First-principles data

Compound; Space group; Functional; Result; observed
AcP4PaSr2; P2/m; r²SCAN+rVV10 shifted to the HSE06 gap; "theoretical excess of the optical onset over the energy gap 0.33 eV; direct optical absorption onset E_onset at 10 μm⁻¹ 1.55 eV; linear absorption coefficient (direct transitions, 589 nm) 32 per μm; ideal PCE at 0.5 μm absorber thickness (direct transitions only) 19.2 %"; -
H2MgSc2; I4/mmm; DFT (r2SCAN); "Vzz(Sc) 0.19 ×10²¹ V/m²; Sc quadrupolar asymmetry parameter ηQ 0.00; size of the Sc NMR quadrupolar coupling CQ 1.03 MHz; highest nuclear quadrupole resonance frequency of scandium 0.221 MHz; Vzz(Mg) 0.32 ×10²¹ V/m²; Mg quadrupolar asymmetry parameter ηQ 0.00"; -
Ca(SH)Br; P63mc; hybrid DFT (HSE06); theoretical energy band gap 5.33 eV; -
Li2BeSiTe4; I-4; r²SCAN+rVV10; formation energy from the elements -0.59 eV per atom; -
ZnC4N4H2S6; Pbcn; r²SCAN+rVV10; atomic volume 16.2 A^3/atom; volume = 16.62 Å³/atom (293 K, diffraction)
B2HfNa2O6; R-3; DFT (r2SCAN); "theoretical minimum direct band gap 5.66 eV; theoretical Eg^SOC 5.48 eV"; -
BiNa3Pu2Se6; C2/m; r²SCAN+rVV10; "me* along b 8.6 m₀; CB effective mass me* at 13° from the a* direction 48 m₀"; -
CaMo6Te6; P-6; r²SCAN+rVV10; "shear modulus 26.8 GPa; Young's modulus 67.6 GPa; Poisson's ratio σ 0.26; mass density 6.96 g/cm^3; bulk modulus 40.7 GPa; universal elastic anisotropy (AU) 2.3"; -
Cs3Th2PuSe6; C2/m; r²SCAN+rVV10; "magnetic moment at the Th site 0.12 μ_B; magnetic moment at the Pu site 5.26 μ_B"; -
S6Si2Sn; C2/c; DFT (r2SCAN); r2SCAN-calculated gap in the absence of spin-orbit effects 2.03 eV; -
Ag3F12KMg4; Im-3; DFT (r2SCAN); "electron effective mass mn* (density of states) 0.55 m₀; effective conduction band density of states (300 K) 1e+19 cm^-3; energy separation to the next conduction band 3.16 eV; hole effective mass 28 m₀; mh* (DOS) 37 m₀; effective density of states for holes at room temperature 5.7e+21 cm^-3"; -
Al2Rh2Y; P4/nmm; DFT (r2SCAN); "volume-specific absorption cross-section σ_abs/V of a small sphere in H₂O (400–700 nm) 18 μm²/μm³; volume-specific absorption cross-section σ_abs/V of a small sphere in H₂O (700–1350 nm) 5.2 μm²/μm³"; -